First-principles data

We ran PBEsol on HSE06 bands + SOC on InAl2P2Bi (space group I-4m2) and found that its electron mobility (directional average, 300 K) is 2712 cm²/Vs, its ab-plane electron mobility μ_e at T = 300 K is 3005 cm²/Vs, its electron mobility along the c axis at 300 K is 2126 cm²/Vs, its direction-averaged hole drift mobility at 300 K is 1390 cm²/Vs, its 300 K ab-plane hole mobility μ_h is 1845 cm²/Vs and its μ_h,c (300 K) is 480.0 cm²/Vs.
We ran rVV10 on ZrTiTe4 (space group #10) and found that its electronic density of states near the Fermi level (within about 0.4 eV) is 0.494 states/eV per atom.
Measurements on BiSeBr (Pnma) find a smallest direct gap of 1.54 eV (film, room-temperature photoluminescence peak). When bismuth selenobromide (space group #11) (applied [010]–[100] shear of +2.25%) is calculated with B3LYP, the calculated E_g^dir is 2.674 eV.
When ScInAl2N4 (space group #8) is calculated with HSE12s, the calculated energy gap is 3.67 eV.
When BaHfP2O8 (space group #12) (+0.75% [001] uniaxial strain) is calculated with PET-OMat-S (machine-learned potential), the energy difference ΔE with respect to the unstrained lattice is 0.212 meV per atom and the uniaxial stress (+ tensile, − compressive) is 0.606 GPa.
When Lu6TeO12 (space group #148) (keeping the Y6TeO12 lattice) is calculated with r2SCAN (remark: without LO-TO splitting), the highest Γ-point phonon frequency is 663 cm⁻¹.
When chalcopyrite magnesium silicon arsenide (at 1 gigapascals) is calculated with r²SCAN+D3(BJ)-ATM (remark: without LO-TO splitting), the highest Γ-point phonon frequency is 404 cm⁻¹.
We ran rVV10 on Hg4At3Br5 (space group #8) (remark: doubtful: two programs disagree under rVV10) and found that its directionally averaged hole effective mass (harmonic mean) is 0.717 m0.
We ran MACE-MPA-0 (machine-learned potential) on Mg5S4Te (space group #119) ((001)-plane biaxial strain: -1%) and found that its energy difference ΔE with respect to the unstrained lattice is 0.694 meV per atom and its average in-plane stress (tensile positive) is -0.447 GPa.
When Li2SnO3 (space group Cmc21) is calculated with r2SCAN, the directionally averaged hole effective mass (harmonic mean) is 1.493 m0.
When LaNbSe4 (space group #88) is calculated with r2SCAN, the lowest optical phonon frequency at Γ (imaginary shown as negative) is 35.27 cm⁻¹.
When YCo2Ag (space group #123) is calculated with SCAN+rVV10 (remark: doubtful: it relaxed to a cell whose proportions differ from the given one's by over 8%), the electronic density of states near the Fermi level (within about 0.2 eV) is 0.525 states/eV per atom, the ⟨v_F⟩ is 4.628 10⁵ m/s, the spin polarization near E_F is -31.71 % and the largest atomic spin magnetic moment is 1.616 μ_B.
We ran PET-MAD-S 1.6 (machine-learned potential) on Zn2SbBr (space group #122) and found that its G_H is 14.74 GPa, its aggregate Young's modulus Y (VRH) is 38.24 GPa, its second-order elastic constant C11 is 41.88 GPa, its second-order elastic constant C12 is 27.47 GPa, its second-order elastic constant C13 is 22.96 GPa and its second-order elastic constant C33 is 52.52 GPa.
When In2Ga2S3Se (space group P3m1) (at 1.5 GPa) is calculated with rVV10, the lowest optical phonon frequency at Γ (imaginary shown as negative) is 24.67 cm⁻¹.
When NaSc2BiO6 (space group #146) is calculated with r²SCAN+D3(BJ)-ATM, the calculated E_g^dir is 2.368 eV.
When La3LuO6 (space group #156) (+3.6% [0001] uniaxial strain) is calculated with r²SCAN+D3(BJ), the energy difference ΔE with respect to the unstrained lattice is 6.250 meV per atom and the uniaxial stress (+ tensile, − compressive) is 3.682 GPa.
When KCuCl2 (space group #166) ((0001)-plane biaxial strain: -1%) is calculated with r2SCAN (remark: without LO-TO splitting), the highest Γ-point phonon frequency is 410 cm⁻¹.
We ran r2SCAN on Nb2Co (space group #140) (+3% biaxial strain in (110), no Poisson relaxation) (remark: without LO-TO splitting) and found that its highest Γ-point phonon frequency is 267 cm⁻¹.
When K2SiF2Cl4 (space group #12) is calculated with r²SCAN+D3(BJ) (remark: doubtful), the directionally averaged hole effective mass (harmonic mean) is 1.472 m0.
We ran PBEsol on Y2ScAg (space group #99) and found that its mean ρ_0 × λ over crystal directions is 13.58 10⁻¹⁶ Ω m², its resistivity–mean free path product in the basal plane is 11.07 10⁻¹⁶ Ω m², its bulk resistivity × MFP, c direction is 24.81 10⁻¹⁶ Ω m², its Poisson's ratio from the Hill-averaged bulk and shear moduli is 0.315, its longitudinal sound velocity v_l (polycrystalline) is 3.970 km s⁻¹ and its v_t (polycrystal) is 2.062 km s⁻¹.
We ran PBEsol on MgNbGa2 (space group #123) and found that its electronic density of states near the Fermi level (within about 0.2 eV) is 0.541 states/eV per atom, its ⟨v_F⟩ is 5.214 10⁵ m/s, its G_H is 55.73 GPa, its aggregate Young's modulus Y (VRH) is 142.8 GPa, its second-order elastic constant C11 is 151.6 GPa and its second-order elastic constant C12 is 76.21 GPa.
We ran r2SCAN on Cd3BeSeTe3 (space group #160) and found that its volume per atom is 30.4 Å^3/atom.
When CdZn4Se5 (space group #160) ((0001)-plane biaxial strain: -2.25%) is calculated with PET-MAD-S 1.6 (machine-learned potential), the energy difference ΔE with respect to the unstrained lattice is 8.617 meV per atom and the average in-plane stress (tensile positive) is -2.673 GPa.
When Mg2NiZn (space group #225) is calculated with optPBE-vdW (remark: without LO-TO splitting), the highest Γ-point phonon frequency is 270 cm⁻¹.
When CsKHgO2 (space group #107) is calculated with SevenNet-l3i5+D3(BJ) (machine-learned potential), the G_H is 9.88 GPa, the aggregate Young's modulus Y (VRH) is 26.23 GPa, the second-order elastic constant C11 is 30.01 GPa, the second-order elastic constant C12 is 13.68 GPa, the second-order elastic constant C13 is 24.29 GPa and the second-order elastic constant C33 is 75.71 GPa.
We ran rSCAN on zinc-blende SnGe and found that its volume per atom is 28.7 Å^3/atom.
We ran PBEsol on ScNbSn (space group P4/nmm) (on the lattice of ScNbGe) and found that its electronic density of states near the Fermi level (within about 0.2 eV) is 0.952 states/eV per atom, its directionally averaged bare plasma frequency is 4.140 eV, its in-plane Drude plasma frequency is 4.432 eV, its Drude plasma energy ħω_p along the c axis is 3.484 eV, its mean ρ_0 × λ over crystal directions is 11.02 10⁻¹⁶ Ω m² and its resistivity–mean free path product in the basal plane is 10.34 10⁻¹⁶ Ω m².
When SrCaNI (space group #187) is calculated with PBEsol, the electron band mass is 0.63 m0.
We ran PBEsol on C3Ge3Si2 (space group #25) and found that its volume per atom is 13.9 Å^3/atom.
When CsYSSe (space group #160) (keeping the CsScSSe lattice) is calculated with r2SCAN, the calculated energy gap is 2.03 eV.
When YTi2TaO8 (space group #119) is calculated with GAM, the electron band mass is 1.09 m0.
We ran PBEsol on CuHf3N4 (space group #221) and found that its lowest optical phonon frequency at Γ (imaginary shown as negative) is 87.36 cm⁻¹, its electron-phonon interaction constant lambda is 0.396 and its mean free path of electrons at 300 K is 7.304 nm.